Simulation summary

Calculations on a neutral N vacancy in Al4CN2O (space group I-42m) (40-atom supercell) with AM05 yield a theoretical largest energy gap near the Fermi level of 1.669 eV and a theoretical E_gap (HOMO-LUMO) of 0.000 eV.
Calculations on a Sb-for-Te substitution (next to 4 Hg) in Hg2ZnTe3 (space group I-4m2) (1 out of 15) with HSE06 hybrid DFT yield a theoretical largest energy gap near the Fermi level of 0.450 eV and a theoretical E_gap (HOMO-LUMO) of 0.000 eV.
Calculations on a Ba-for-Sr substitution in SrIn2SnO6 (space group R3) (1 out of 4) with mBEEF yield a theoretical largest energy gap near the Fermi level of 1.940 eV and a theoretical E_gap (HOMO-LUMO) of 1.940 eV.
With HSE06 hybrid DFT, we obtain for a Cl-for-Se substitution in Cd4AsSe2I (space group I-42m) (1 out of 8) a theoretical largest energy gap near the Fermi level of 1.133 eV and a theoretical E_gap (HOMO-LUMO) of 0.000 eV.
With HSE06 hybrid DFT, we obtain for a Cl-for-O substitution (next to 2 Ge and 1 Ti) in TiGeO4 (space group Pmc21) (1 out of 16) a theoretical largest energy gap near the Fermi level of 4.068 eV, a theoretical E_gap (HOMO-LUMO) of 0.255 eV and a highest spin moment of any atom of 0.422 μB.
Calculations on thallium(I) orthoborate (space group P63/m) with r2SCAN meta-GGA yield a theoretical largest energy gap near the Fermi level of 1.643 eV and a theoretical E_gap (HOMO-LUMO) of 1.643 eV.
With r2SCANh, we obtain for B6P2AsSb3 (space group P3m1) a theoretical largest energy gap near the Fermi level of 1.035 eV and a theoretical E_gap (HOMO-LUMO) of 1.035 eV.
With r2SCAN+SOC, we obtain for scheelite-type strontium molybdate (space group I41/a) a theoretical largest energy gap near the Fermi level of 4.303 eV and a theoretical E_gap (HOMO-LUMO) of 4.303 eV.
With DD-r2SCANH, we obtain for ordered Sc0.375In0.25Al0.375N (space group R3m) a theoretical largest energy gap near the Fermi level of 2.104 eV and a theoretical E_gap (HOMO-LUMO) of 2.104 eV.
With mBEEF, we obtain for neutral interstitial Pm in A-type promethium(III) oxide (30-atom supercell) (remark: 4f levels left out) a theoretical largest energy gap near the Fermi level of 3.252 eV and a theoretical E_gap (HOMO-LUMO) of 0.000 eV.
With DFT (PBEsol), we obtain for Pb6SSe2Te3 (space group P1) a theoretical largest energy gap near the Fermi level of 0.383 eV and a theoretical E_gap (HOMO-LUMO) of 0.383 eV.
As measured, undoped ZnCN2 (I-42d) has a band gap of 4.32 eV (indirect gap). With DD-PBE0, we obtain for a Zr-for-Zn substitution in zinc cyanamide (space group C2) (1 out of 8) a theoretical largest energy gap near the Fermi level of 3.279 eV and a theoretical E_gap (HOMO-LUMO) of 3.279 eV.
With HSE06+D3(BJ), we obtain for InGa2TeSe2 (space group P1) a theoretical largest energy gap near the Fermi level of 1.258 eV and a theoretical E_gap (HOMO-LUMO) of 1.258 eV.
When undoped CdGeP2 (I-42d) is measured, the band gap is 1.8 eV. With HSE06 hybrid DFT, we obtain for Nb substituting for Ge in chalcopyrite CdGeP2 (space group I-42d) (1 in 8) a theoretical largest energy gap near the Fermi level of 0.838 eV, a theoretical E_gap (HOMO-LUMO) of 0.838 eV, a total magnetic moment per cell of 1 μB and a highest spin moment of any atom of 0.601 μB.
With HSE06 hybrid DFT, we obtain for a Cl-for-Se substitution (4-fold site) in CaY2Se4 (space group Imma) (1 out of 32) (remark: doubtful: the k-mesh, or the interpolation on it, may be too coarse) a theoretical largest energy gap near the Fermi level of 1.965 eV.
When undoped YVO4 (I41/amd) is measured, the band gap is 3.8 eV. Calculations on La substituting for V in scheelite-type YVO4 (space group I41/a) (1 in 4) with r2SCAN0 (remark: doubtful) yield a theoretical largest energy gap near the Fermi level of 3.127 eV.
With DFT-LDA, we obtain for a neutral Cu vacancy in Cu2MoSe4 (space group I-42m) (35-atom cell) a theoretical largest energy gap near the Fermi level of 0.735 eV and a theoretical E_gap (HOMO-LUMO) of 0.000 eV.
With HISS, we obtain for La3SbO7 (space group Cmcm) a theoretical largest energy gap near the Fermi level of 5.545 eV and a theoretical E_gap (HOMO-LUMO) of 5.545 eV.
Calculations on a neutral F vacancy in Au4FBr3 (space group Cmm2) (32-atom cell) with HSE06+D3(BJ) yield a theoretical largest energy gap near the Fermi level of 1.458 eV and a theoretical E_gap (HOMO-LUMO) of 0.000 eV.
Calculations on a neutral F vacancy (4-fold site) in CsRbTeF6 (space group P3) (27-atom cell) with DD-RSH-CAM yield a theoretical largest energy gap near the Fermi level of 5.134 eV, a theoretical E_gap (HOMO-LUMO) of 5.134 eV, a total magnetic moment per cell of 1 μB and a highest spin moment of any atom of 0.639 μB.
Calculations on a neutral In interstitial in In2GaAl3P6 (space group Pm) (24-atom cell) with HSE06 hybrid DFT yield a theoretical largest energy gap near the Fermi level of 0.739 eV and a theoretical E_gap (HOMO-LUMO) of 0.000 eV.
Calculations on a Zr-for-Hf substitution (site 3 of 3) in ordered Hf0.75Ti0.25O2 (space group Pm) (1 out of 12) with PBE0 yield a theoretical largest energy gap near the Fermi level of 4.740 eV and a theoretical E_gap (HOMO-LUMO) of 4.740 eV.
Calculations on KCdN3O6 (space group R3) with optB88-vdW yield a theoretical largest energy gap near the Fermi level of 2.367 eV and a theoretical E_gap (HOMO-LUMO) of 2.367 eV.
Calculations on In4Ga2AlP7 (space group Cm) with r2SCAN+rVV10 yield a theoretical largest energy gap near the Fermi level of 1.589 eV and a theoretical E_gap (HOMO-LUMO) of 1.589 eV.
Calculations on a Zr-for-Ca substitution in calcium tungsten oxide (space group C2/c) (1 out of 4) with HSE06 hybrid DFT (remark: doubtful: the moment doesn't fit the electron count, so bands are partly filled on this k-mesh) yield a theoretical largest energy gap near the Fermi level of 3.076 eV, a theoretical E_gap (HOMO-LUMO) of 0.000 eV, a total magnetic moment per cell of 1.5 μB and a highest spin moment of any atom of 0.774 μB.
With HISS, we obtain for neutral As on the Sb site in ordered InP0.25As0.5Sb0.25 (space group P-42m) (32-atom supercell) a theoretical largest energy gap near the Fermi level of 0.567 eV and a theoretical E_gap (HOMO-LUMO) of 0.567 eV.
Calculations on ZnAl2GeN4 (space group I-42m) with r2SCAN0 yield a theoretical largest energy gap near the Fermi level of 5.439 eV and a theoretical E_gap (HOMO-LUMO) of 5.439 eV.
Calculations on ordered Hg0.25Zn0.75O (space group Pmn21) with HSE06 hybrid DFT (remark: doubtful) yield a theoretical largest energy gap near the Fermi level of 1.239 eV.
With r2SCAN+rVV10, we obtain for a Sr-for-La substitution in lanthanum orthoantimonate (space group C2/c) (1 out of 8) a theoretical largest energy gap near the Fermi level of 3.000 eV and a theoretical E_gap (HOMO-LUMO) of 0.000 eV.
With HSE06 hybrid DFT, we obtain for a neutral As vacancy (site 1 of 3) in InAl5N3As3 (space group Cm) (36-atom supercell) a theoretical largest energy gap near the Fermi level of 0.330 eV and a theoretical E_gap (HOMO-LUMO) of 0.000 eV.
Experimentally, PbSe (Fm-3m) has a band gap of 0.26 eV (halite, 298 K). Calculations on rock-salt lead(II) selenide (space group Fm-3m) with rev-vdW-DF2 yield a theoretical largest energy gap near the Fermi level of 0.341 eV and a theoretical E_gap (HOMO-LUMO) of 0.341 eV.
With HSE06 hybrid DFT, we obtain for a Pb-for-Ge substitution (next to 3 S and 3 Te) in SnGe2STe2 (space group P3m1) (1 out of 8) a theoretical largest energy gap near the Fermi level of 0.828 eV and a theoretical E_gap (HOMO-LUMO) of 0.828 eV.